[DFT (r2SCAN)] wolframite indium tantalate (space group #13), (001) slab, 5.2 Å thick: surface energy σ = 1.4 J/m2
[DFT (PBE)] B20 manganese monosilicide (space group #198): total magnetic moment per atom = 0.5 μB per atom; vs measured: saturation moment per atom = 0.2 μB (cubic B20, single crystal, SQUID magnetometry)
[DFT (PBEsol)] RuRe (space group #166), neutral V_{Re}, rhenium-rich, 32 atoms/cell: defect formation enthalpy ΔHf = 3.1 eV
[HSEsol] MgZn3O4 (space group Pm), N substituting for O (site 4 of 8), 6.25% N: computed electronic gap between occupied and empty levels = 0.000 eV
[DFT (PBEsol)] ordered CrTa0.5Nb0.5O4 (space group #44): hole effective mass (harmonic mean over directions) = 1.725 mₑ, max. atomic spin moment ms = 2.292 Bohr magnetons, ΔE_mix vs. I41md CrTaO4 and I41md CrNbO4 = 0.197 meV atom⁻¹
[DFT-LDA] ScGeBiTe4 (space group #160): bulk elastic modulus = 44 GPa
[DFT (PBEsol)] ordered Ta0.5Nb0.5P (space group #8): unit cell dimension a = 15.05 Å, lattice constant b = 3.312 Å, c lattice constant = 9.952 Å, β angle of the conventional unit cell = 131.4 degrees
[LAK] Rh3Ti (space group #221): electronic density of states near the Fermi level (within about 0.4 eV) = 0.757 states/eV per atom